Calculated properties

crystal & symmetry & case & measured & functional & remark & result \\
\hline
MnCoS$_2$ & R$\bar{3}$m, rhombohedral & same cell size and shape as FeCoS$_2$ & - & GGA-PBEsol & - & magnetic moment 1.04 μB/atom \\
PbSi$_3$C$_2$Ge$_2$ & Amm2, orthorhombic & - & - & PET-OMat-S (machine-learned potential) & - & volume 17.9 Å³/atom \\
SrHfO$_3$ & R3m, rhombohedral & - & - & PET-OMAD-S (machine-learned potential) & - & volume 13.8 Å³/atom \\
Nb2MoN3 & P-6m2 & on the lattice of W2MoN3 & - & WC & - & density of states within about 0.2 eV of the Fermi level 0.354 states/eV per atom \\
TbIn2Ga & Fm-3m & - & - & GGA-PBEsol & - & density 8.052 g/cm³; mean distance to the nearest neighbour 3.131 Å; lattice constant a 7.231 Å; mean distance from the In site to its 8 nearest neighbours 3.131 Å \\
InPN$_2$ & P3m1, trigonal & same cell size and shape as InBN$_2$ & - & GGA-PBE & - & mean distance to the nearest neighbour 1.787 Å; mean distance from the P site to its first shell of neighbours 1.618 Å \\
AlN & - & (11$\bar{2}$0) in-plane biaxial strain of +0.8% & - & PBE+D3 & - & energy relative to the unstrained cell 1.693 meV/atom; mean in-plane stress, positive in tension 3.173 GPa \\
SnSe$_2$ & - & freestanding sheet, same cell size and shape as SnS$_2$ & - & rev-vdW-DF2 & - & ionization potential 5.71 eV \\
NbAs & Fm$\bar{3}$m, cubic & - & NbAs (I41md): volume 17.39 Å³/atom (diffraction) & r²SCAN & - & volume 18.1 Å³/atom \\
Al8AsP3Sb4 & R3m & +2% uniaxial strain along [11-20] & - & GGA-PBE & - & theoretical smallest direct gap 0.270 eV \\
BaCaNb2O6 & Amm2 & - & - & SevenNet-l3i5 (machine-learned potential) & without LO-TO splitting & highest zone-center phonon 600 cm-1 \\
LiNbSO & P222$_1$, orthorhombic & - & - & GGA-PBEsol & - & density of states within about 0.4 eV of the Fermi level 0.448 states/eV per atom \\
Hf$_3$GeO$_8$ & P4/mmm, tetragonal & - & - & GGA-PBE & - & formation energy -2.71 eV/atom \\
ordered Cs$_{0.75}$Rb$_{1.25}$O & R3m, rhombohedral & - & - & r²SCAN & doubtful: it includes the strain energy of another functional's geometry & energy relative to the Cm order with 58% unlike pairs -0.622 meV/atom \\
WVSSe$_3$ & P3m1, trigonal & same cell size and shape as WMoSSe$_3$ & - & LDA (VWN) & - & theoretical band gap 0.00 eV \\
CuBiF$_4$ & R$\bar{3}$m, rhombohedral & - & - & r²SCAN & doubtful & hole mass (harmonic mean over directions) 6.665 m_e \\
ScLuO$_3$ & P3m1, trigonal & - & - & r²SCAN & doubtful: it includes the strain energy of another functional's geometry & formation energy -3.74 eV/atom \\
InGa$_4$YN$_6$ & Cm, monoclinic & - & - & revPBE & doubtful: it includes the strain energy of another functional's geometry & formation energy -0.46 eV/atom \\
CaGe$_2$ & P$\bar{3}$m1, trigonal & - & - & PET-OMAD-S (machine-learned potential) & - & formation energy -0.51 eV/atom \\
MgZn5O6 & P3m1 & - & - & GGA-PBEsol & - & volume 11.9 Å³/atom \\
Na$_4$RuIrO$_6$ & C2, monoclinic & - & - & vdW-DF-cx & - & largest spin moment on one atom 1.437 μB \\
Be2ZnH6 & C222 & - & - & r²SCAN & - & formation energy 0.00 eV/atom \\
Ti$_4$ZnSnN$_2$ & P$\bar{6}$m2, hexagonal & - & - & PET-OMAD-S (machine-learned potential) & without LO-TO splitting & highest zone-center phonon 593 cm-1 \\
RbC$_8$ & Fddd, orthorhombic & under uniaxial strain of -1.5% in the [010] direction & - & r²SCAN & - & energy relative to the unstrained cell 5.690 meV/atom; uniaxial stress, positive in tension -9.251 GPa \\